{"compound": "Pb2HfSnO6", "space_group": "Pmm2", "method": "DFT-PBE", "V/N [Å³/atom]": 14}
{"compound": "SnSb", "space_group": "P6/mmm", "system": "3 GPa", "method": "PET-OMat-S (machine-learned potential)", "V/N [Å³/atom]": 28, "experimental value": "SnSb (Fm-3m) at ambient pressure: volume = 28.79 Å³/atom (diffraction)"}
{"compound": "W3Mo2", "space_group": "Fmmm", "system": "biaxially strained by -3.6% in the (100) plane", "method": "PET-OMAD-S (machine-learned potential)", "V/N [Å³/atom]": 15}
{"compound": "Ge2BiSbS5", "space_group": "R3m", "method": "DFT (LDA)", "V/N [Å³/atom]": 22}
{"compound": "Nb6Mn3Ni3C2", "space_group": "Imm2", "method": "DFT-PBE", "V/N [Å³/atom]": 13}
{"compound": "TiSiC2", "space_group": "R3m", "method": "SevenNet-l3i5 (machine-learned potential)", "V/N [Å³/atom]": 12}
{"compound": "CdZn3S4", "space_group": "Pm", "method": "DFT-PBEsol", "V/N [Å³/atom]": 21}
{"compound": "InAlN2", "space_group": "R-3m", "method": "DFT-PBEsol", "V/N [Å³/atom]": 11}
{"compound": "ε-InSe", "space_group": "P-6m2", "method": "optB88-vdW", "V/N [Å³/atom]": 30}
{"compound": "K2ZrWO6", "space_group": "P4/mmm", "method": "PET-MAD-S 1.6 (machine-learned potential)", "V/N [Å³/atom]": 13}
{"compound": "CoNiAl2", "space_group": "Cmmm", "method": "DFT-PBEsol", "V/N [Å³/atom]": 12}
{"compound": "LuF3", "space_group": "P-3m1", "method": "PBE+D3", "V/N [Å³/atom]": 14}
{"compound": "CoFe", "space_group": "Cmmm", "system": "uniaxially strained by +0.5% along [001]", "method": "MEAM (force field)", "V/N [Å³/atom]": 11, "experimental value": "unstrained CoFe (Pm-3m): volume = 11.66 Å³/atom (diffraction)"}
{"compound": "MgZnTe2", "space_group": "P3m1", "system": "biaxially strained by -0.8% in the (0001) plane", "method": "PBE+D3(BJ)", "V/N [Å³/atom]": 30}
{"compound": "Zn3S2Te", "space_group": "P3m1", "method": "SevenNet-0 (machine-learned potential)", "V/N [Å³/atom]": 23}
{"compound": "Si7C3", "space_group": "Imm2", "system": "8 GPa", "method": "DFT-PBEsol", "V/N [Å³/atom]": 13}
{"compound": "TaAlCo6", "space_group": "P-6m2", "method": "DFT-PBEsol", "V/N [Å³/atom]": 11}
{"compound": "Na2LiAg2F5", "space_group": "Imm2", "system": "6 GPa", "method": "PET-OMat-S (machine-learned potential)", "V/N [Å³/atom]": 12}
{"compound": "TiMoN2", "space_group": "P-6m2", "method": "DFT-PBE", "V/N [Å³/atom]": 10}
{"compound": "KCoF3", "space_group": "P4/mmm", "system": "6 GPa", "method": "DFT-r2SCAN", "V/N [Å³/atom]": 12, "experimental value": "KCoF3 (Pm-3m) at ambient pressure: volume = 13.49 Å³/atom (diffraction)"}
{"compound": "HfMoO4F2", "space_group": "Pmmm", "method": "DFT-PBE", "V/N [Å³/atom]": 16}
{"compound": "PdAuSn8", "space_group": "C222", "method": "DFT-PBEsol", "V/N [Å³/atom]": 24}
{"compound": "MoWO5", "space_group": "Amm2", "method": "PET-OMAD-S (machine-learned potential)", "V/N [Å³/atom]": 13}
{"compound": "SnGeO2", "space_group": "P4mm", "method": "DFT (LDA)", "V/N [Å³/atom]": 15}